[r2SCAN] Ag2InGaSe4 (space group I-42m, No. 121): average volume per atom = 26 Å^3/atom
[LDA] BaMgAu2Ga (space group I-4m2, No. 119): average volume per atom = 23 Å^3/atom
[OFR2] epsilon-HfH2: average volume per atom = 8 Å^3/atom; vs measured: volume = 8.79 Å³/atom (diffraction)
[LDA] TiSnS4 (space group P3m1), -3% biaxial strain in the (0001) plane: average volume per atom = 19 Å^3/atom